DFT results

Experiment gives MgZn2O3 (alloy, P63mc) a band gap of 3.99 eV (film, optical transmission). At the HSE level, MgZn2O3 in I4/mmm (under biaxial strain of +0.8% in the (001) plane) shows a calculated Eg (direct) of 4.351 eV.
At the GGA-PBEsol level, Zr2TiVN4 in P3m1 (on the lattice of Zr2TiNbN4) shows a phonon-limited basal-plane resistivity at 300 K of 151.7 μΩ·cm, a phonon-induced electrical resistivity in the c direction at 300 K of 38.67 μΩ·cm, a dimensionless electron–phonon coupling λel-ph of 0.740 and an electron mean free path λ (300 K) of 2.062 nm.
According to PET-OMat-S (machine-learned potential), ordered ZnS0.8Se0.2 in Imm2 (remark: without LO-TO splitting) has a highest optical phonon frequency at Γ of 320 cm⁻¹.
According to EAM (force field), Au5Pd in R32 (remark: without LO-TO splitting) has a highest optical phonon frequency at Γ of 137 cm⁻¹.
At the DFT-LDA level, LaBiO2Se in I4mm shows a calculated Eg (direct) of 1.687 eV.
At the SOGGA11 level, Cs2HgPbSe4 in I-4 shows a direction-averaged hole mass mh (harmonic mean) of 1.298 m_e, a G_Hill of 5.50 GPa, an isotropic Young's modulus in the Voigt–Reuss–Hill (VRH) scheme of 14.53 GPa, a second-order elastic constant C11 of 21.73 GPa and a second-order elastic constant C12 of 11.99 GPa.
At the HSE03 level, Sn2CuIn in P4/mmm shows a density of states N(E) averaged over approximately EF ± 0.2 eV of 0.335 states/eV per atom.
According to HSE, HfNbCu in P4/nmm (on the lattice of HfMoCu) has a density of states N(E) averaged over approximately EF ± 0.2 eV of 0.623 states/eV per atom.
According to GGA-PBEsol, Ga4AlPSb4 in R3m has a heat of formation of -0.13 eV per atom.
According to GGA-PBEsol, RuPt7 in Fm-3m has a ρ(300 K) of 18.6 μΩ·cm.
At the N12 level, B4PAsSb2 in R3m (remark: without LO-TO splitting) shows a highest optical phonon frequency at Γ of 756 cm⁻¹.
At the r²SCAN level, Ba2IrZnN in P4/mmm (uniaxial strain ε = +1% along [110]) shows an average lateral strain of -0.349 %.